Mg2FeRu(P2O7)2 in P-1 / r²SCAN+rVV10 / compression modulus: 127 GPa
AgFeMo2O8 in C2/c / r²SCAN+U / theoretical bandgap energy: 1.8 eV
millerite (nickel monosulfide) in R3m, (02-21) face, slab: large / r2SCAN meta-GGA / DFT-r2SCAN adsorption energy of atomic hydrogen: -0.07 eV / DFT-r2SCAN adsorption energy of atomic sulfur: -0.21 eV / E_ads(H) − E_ads(S) (r2SCAN): 0.14 eV
Zr₆Tc₃Ni₁₃Si₇ in R3m / r2SCAN meta-GGA / theoretical density: 7.80 g/cm^3 / formation energy with respect to competing phases: 46 meV per atom / cohesive energy: 5.75 eV atom⁻¹ / electronic density of states at the Fermi level N(E_F): 0.64 per eV per atom
TaWReC₂N(001) surface in Amm2 / r2SCAN meta-GGA / E_surf: 2.2 J m-2
ScPtP in F-43m / HSE06 hybrid DFT / theoretical bandgap energy: 0.6 eV
VO(AsO4) in P4/n / r²SCAN+rVV10 / compression modulus: 50 GPa
cadmium germanium nitride in I-42d / HSEsol / theoretical bandgap energy: 2.1 eV
ordered Na₀.₅Li₂.₅MgV₄B₉F in P3m1 / r2SCAN meta-GGA / theoretical density: 3.44 g/cm^3 / formation energy with respect to competing phases: 23 meV per atom / cohesive energy: 5.41 eV atom⁻¹ / electronic density of states at the Fermi level N(E_F): 0.32 per eV per atom
CsLi₂Ba₄As₃(0001) surface in P-3m1 / r²SCAN+rVV10 / work function Φ: 1.8 eV
AgIn₃Te₂Se₃ in P1 / r²SCAN+rVV10 / compression modulus: 30 GPa
AuInO₂ in R-3m / r2SCAN meta-GGA / shear modulus μ: 36 GPa / modulus of elasticity in tension: 99 GPa
Ac4TeSeS4 in P-3m1 / r²SCAN+rVV10 / theoretical density: 6.49 g/cm^3 / formation energy with respect to competing phases: 12 meV per atom / cohesive energy: 5.72 eV atom⁻¹
platinum digermanide in Pnnm / r2SCAN meta-GGA / mean energy for a set of vacant lattice sites: 1.68 eV
NiCu₂AgAuAl₂ in P4/nmm / r2SCAN meta-GGA / cell volume per atom: 14 Å³ per atom
Sr₃Sn₄As₄ in C2/m / r²SCAN+rVV10 / cell volume per atom: 29 Å³ per atom
AgScHfSe₄(001) surface in Pm / r2SCAN meta-GGA / E_surf: 0.3 J m-2
LaInN₂ in R-3m / r2SCAN meta-GGA / compression modulus: 146 GPa
TcIr₃ in Pm-3m / r2SCAN meta-GGA / heat of formation: -0.1 eV atom⁻¹
La₂CoN₂ in I4/mmm / r2SCAN meta-GGA / theoretical bandgap energy: 0.0 eV
BaEuWO₅ in Pnma / r2SCAN meta-GGA / theoretical density: 8.10 g/cm^3 / formation energy with respect to competing phases: 22 meV per atom / cohesive energy: 6.24 eV atom⁻¹
ZnAl₂SnN₄ in Pc / r2SCAN meta-GGA / theoretical density: 5.16 g/cm^3 / cohesive energy: 4.74 eV atom⁻¹
Cs₂MnSe₂ in P4₂/m / r²SCAN+rVV10 / cell volume per atom: 45 Å³ per atom; vs experimental value: Cs2MnSe2 (Ibam): volume = 36.33 Å³/atom (diffraction)
Tb₄Ga₁₃ in Cmmm / r2SCAN meta-GGA / heat of formation: -0.5 eV atom⁻¹